DFT-HSE06 predicts that tetragonal InK2Cl4F (P4/mmm, #123) has a calculated minimum direct band gap of 4.91 eV and a calculated electronic band gap Eg with SOC included of 4.86 eV.
r2SCAN+rVV10 predicts that rhombohedral TiBi3Ag3Se8 (R-3m, #166) has a calculated minimum direct band gap of 0.47 eV and a calculated electronic band gap Eg with SOC included of 0.31 eV.
DFT-HSE06 predicts that KSr2Cr2F11 (I4/mmm) has a calculated minimum direct band gap of 6.03 eV.
r2SCAN+rVV10 predicts that C9H9ClO3 (P21) has a calculated minimum direct band gap of 3.41 eV.
DFT-HSE06 predicts that monoclinic Zr3Ba2O8 (C2/m, #12) has a calculated minimum direct band gap of 5.69 eV and a calculated electronic band gap Eg with SOC included of 5.46 eV.
r2SCAN+U+rVV10 predicts that rhombohedral MnTl2GeCl6 (R-3, #148) has a calculated minimum direct band gap of 3.10 eV and a calculated electronic band gap Eg with SOC included of 2.94 eV.
DFT-HSE06 predicts that monoclinic MgAlO5As (C2/c, #15) has a calculated minimum direct band gap of 4.70 eV and a calculated electronic band gap Eg with SOC included of 4.51 eV.
DFT-HSE06 gives tetragonal MgCa4F10 (I4/m, #87) a calculated minimum direct band gap of 9.34 eV and a calculated electronic band gap Eg with SOC included of 9.14 eV.
DFT-HSE06 gives CsCaUCl6 (P-31c) a calculated minimum direct band gap of 3.40 eV.
r2SCAN+rVV10 predicts that C22H44N2O4 (P-1) has a calculated minimum direct band gap of 5.74 eV.
DFT-HSE06 gives monoclinic V2MgI6 (C2/m, #12) a calculated minimum direct band gap of 3.73 eV and a calculated electronic band gap Eg with SOC included of 3.70 eV.
DFT-r2SCAN predicts that trigonal GdCaNaF6 (P3, #143) has a calculated minimum direct band gap of 6.58 eV.
DFT-HSE06 gives rhombohedral In3MnNa3Cl8 (R-3m, #166) a calculated minimum direct band gap of 3.08 eV.
DFT-HSE06 gives cubic EuNaFr2Br6 (Fm-3m, #225) a calculated minimum direct band gap of 1.60 eV.
DFT-HSE06 predicts that orthorhombic AlGaInSb3 (Imm2, #44) has a calculated minimum direct band gap of 0.95 eV, a calculated electronic band gap Eg with SOC included of 0.71 eV and a calculated smallest direct gap including spin–orbit coupling (SOC) of 0.71 eV.
DFT-HSE06 gives triclinic AgCeBr6 (P-1, #2) a calculated minimum direct band gap of 1.01 eV.
DFT-HSE06 gives orthorhombic InCaF5 (Immm, #71) a calculated minimum direct band gap of 7.50 eV and a calculated electronic band gap Eg with SOC included of 7.36 eV.
DFT-HSE06 predicts that K3Pb2US6 (C2/m) has a calculated minimum direct band gap of 2.25 eV.
DFT-HSE06 predicts that trigonal RhPtBaO6 (P312, #149) has a calculated minimum direct band gap of 0.62 eV.
DFT-HSE06 gives triclinic C15H9BrN2O3S (P-1, #2) a calculated minimum direct band gap of 2.95 eV and a calculated electronic band gap Eg with SOC included of 2.93 eV.
DFT-HSE06 predicts that SrPu3Br8 (R-3m) has a calculated minimum direct band gap of 1.12 eV.
DFT-HSE06 predicts that monoclinic Cr2NiCuO8 (C2/m, #12) has a calculated minimum direct band gap of 2.74 eV.
GW (G0W0@r2SCAN) predicts that rhombohedral SnSe2 (R-3m, #166) has a calculated minimum direct band gap of 1.44 eV, a Z_VBM of 0.75, a quasi-particle pole strength at the conduction band bottom of 0.78, a calculated electronic band gap Eg with SOC included of 1.15 eV and a calculated smallest direct gap including spin–orbit coupling (SOC) of 1.36 eV. Experimentally, SnSe2 (CdI2 type, P-3m1) has a smallest direct gap of 1.97 eV (single crystal, 77 K, allowed direct transitions, optical absorption edge). Experimentally, SnSe2 (P-3m1) has a band gap of 1.02 eV.
DFT-HSE06 gives tetragonal BiMgBaF (P4/nmm, #129) a calculated minimum direct band gap of 1.50 eV, a calculated electronic band gap Eg with SOC included of 0.89 eV and a calculated smallest direct gap including spin–orbit coupling (SOC) of 0.89 eV. In the lab, it shows a band gap of 0.9 eV (LaOAgS-type (1111) tetragonal, powder, diffuse reflectance).